Formula  Symmetry  Case  Method  Remark  Result  experiment
barium carbonate  C2/m  -  SevenNet-0 (machine-learned potential)  -  cell volume per atom 16.3 A^3/atom  BaCO3 (Pnma): volume = 15.23 Å³/atom (diffraction)
2H-silver aluminum oxide  -  +2% biaxial strain parallel to (0001)  DFT (PBEsol)  -  cell volume per atom 11.3 A^3/atom  unstrained AgAlO2 (P63/mmc): volume = 11.09 Å³/atom (diffraction)
AuNiO₂  P6₃/mmc  in the unit cell of AuRhO₂  DFT (PBEsol)  -  lowest zone-center optical phonon frequency (negative if imaginary) 54.55 1/cm  -
NiInSn  I4/mmm  -  MACE-MPA-0 (machine-learned potential)  -  polycrystalline shear modulus in the Voigt-Reuss-Hill approximation 22.78 GPa; Hill Young's modulus E_H 61.59 GPa; c11 107.2 GPa; c12 46.96 GPa; c13 42.45 GPa; c33 152.2 GPa  -
AgCuAl2Te4  I-4  +2% biaxial strain in the (100) plane  r2SCAN meta-GGA  -  strain energy 4.404 meV per atom; mean in-plane stress σ_∥ (positive = tensile) 1.196 GPa  -
Ta₂TiMoP₄  P3m1  -  DFT (PBEsol)  -  D(E) averaged from about 0.2 eV below to about 0.2 eV above E_F 0.340 states/eV per atom; polycrystalline shear modulus in the Voigt-Reuss-Hill approximation 124.4 GPa; Hill Young's modulus E_H 308.8 GPa; c11 290.7 GPa; c12 108.2 GPa; c13 157.7 GPa  -
In₄Al₃NP₆  R3m  in the unit cell of Ga₄Al₃NP₆  HISS  -  theoretical smallest valence-to-conduction band gap at the same k-point 0.949 eV  -
GaAlNP  Pmc2₁  -  PET-OMAD-S (machine-learned potential)  -  polycrystalline shear modulus in the Voigt-Reuss-Hill approximation 63.42 GPa; Hill Young's modulus E_H 160.9 GPa; Poisson's ratio (Hill) 0.269; hardness (Vickers, empirical estimate) 9.576 GPa; aggregate compressional wave velocity V_P 7.158 km s⁻¹; shear sound speed (polycrystalline) 4.025 km s⁻¹  -
MgHg₃S₄  P4̄3m  -  HSE12  -  CBM effective mass 0.14 mₑ  -
LiBeP  R3̄m  -  SCAN  -  E_form -0.64 eV/atom  -
HfFeNiSi₂  I4̄m2  -  MACE-MPA-0 (machine-learned potential)  -  lowest zone-center optical phonon frequency (negative if imaginary) 95.46 1/cm  -
V₃B₄  Immm  -  MVS  -  D(E) averaged from about 0.2 eV below to about 0.2 eV above E_F 0.387 states/eV per atom  -
TiAl₂Si₂  P3̄m1  in the unit cell of ScAl₂Si₂  DFT-LDA  -  D(E) averaged from about 0.2 eV below to about 0.2 eV above E_F 0.464 states/eV per atom  -
BaSrPd₂As₂  P3̄m1  -  DFT-LDA  -  D(E) averaged from about 0.2 eV below to about 0.2 eV above E_F 0.746 states/eV per atom  -
SnHfSi2O8  Cmm2  -  HSE06 hybrid DFT  -  bulk modulus 247 GPa  -
BC8 elemental silicon  -  under 4 GPa  DFT (PBEsol)  -  bulk modulus 108 GPa  Si (Si-III (bc8), Ia-3): bulk modulus = 117 GPa (pressure derivative fixed at 5, compression)
AgAlIn₂  Amm2  -  PET-OMat-S (machine-learned potential)  without LO-TO splitting  maximum zone-center phonon frequency (no LO-TO splitting) 245 1/cm  -
K2PbHfTe4  P2/m  at 1.5 GPa  DD-PBE0  -  theoretical smallest valence-to-conduction band gap at the same k-point 0.889 eV  -
InAl₃P₃Sb  P3m1  -  rev-vdW-DF2  -  theoretical smallest valence-to-conduction band gap at the same k-point 0.304 eV  -
CaMg₃H₄P₄  P2  -  MACE-MPA-0 (machine-learned potential)  doubtful: it relaxed to a cell whose proportions differ from the given one's by over 8%  E_form -0.42 eV/atom  -
cubic zirconium mononitride  -  -1.6% biaxial strain parallel to (111)  DFT (PBEsol)  -  D(E) averaged from about 0.2 eV below to about 0.2 eV above E_F 0.316 states/eV per atom; average electron speed at the Fermi level 10.27 10⁵ m/s; mean in-plane stress σ_∥ (positive = tensile) -7.178 GPa  -
Ag₂CdGeTe₂Se₂  C2  -  r2SCAN meta-GGA  -  cell length a 13.77 angstrom; b-axis length 6.134 angstrom; lattice parameter c 6.106 angstrom; mass density 5.792 g/cc; ⟨d_NN⟩ 2.549 angstrom; lattice angle β of the conventional cell 115.2 °  -
Zr₂N  I4₁/amd  +4.5% biaxial strain parallel to (001)  DFT (PBEsol)  -  D(E) averaged from about 0.2 eV below to about 0.2 eV above E_F 0.571 states/eV per atom; strain energy 64.19 meV per atom; mean in-plane stress σ_∥ (positive = tensile) 12.60 GPa  -
SrCd₄  I4/mmm  -  DFT-LDA  -  D(E) averaged from about 0.2 eV below to about 0.2 eV above E_F 0.528 states/eV per atom  -
carborundum  C2/m  uniaxial [100] strain of -3.6%, laterally clamped  HSE06 hybrid DFT  -  ⟨d_NN⟩ 1.723 angstrom; shortest Si–neighbor distance in the first coordination shell 1.874 angstrom; distance from Si to its farthest first-shell neighbor 1.905 angstrom  -
HfTi₄S₄Se₆  P3m1  [11̄00] axis strained uniaxially by -1.2%  rVV10  -  lowest zone-center optical phonon frequency (negative if imaginary) 14.50 1/cm  -
CoCuAl₂  P4/mmm  -  r2SCAN meta-GGA  -  cell volume per atom 12.0 A^3/atom  -
CsRbHfCl4Br2  I-4m2  -  r2SCAN meta-GGA  doubtful: the cell and its end members may not have kept one structure  formation energy referenced to the I4/mmm phases of Rb₂HfCl₄Br₂ and Cs₂HfCl₄Br₂ 2.058 meV per atom  -
HfZrN₂O  I4mm  -  r2SCAN meta-GGA  -  cell length a 4.001 angstrom; lattice parameter c 10.96 angstrom; mass density 5.940 g/cc; ⟨d_NN⟩ 2.026 angstrom  -
HfMoSe₃Te  P3m1  -  rev-vdW-DF2  without LO-TO splitting  maximum zone-center phonon frequency (no LO-TO splitting) 288 1/cm  -
CaZn₂TeO₆  R3  -  MACE-MPA-0+D3(BJ) (machine-learned potential)  -  c44 48.17 GPa; Poisson's ratio (Hill) 0.331; aggregate compressional wave velocity V_P 5.968 km s⁻¹; shear sound speed (polycrystalline) 3.000 km s⁻¹; Debye temperature from elastic wave velocities 437.9 K  -
GaAl₄N₅  I4/m  -  PET-OMat-S+D3(BJ) (machine-learned potential)  without LO-TO splitting  maximum zone-center phonon frequency (no LO-TO splitting) 696 1/cm  -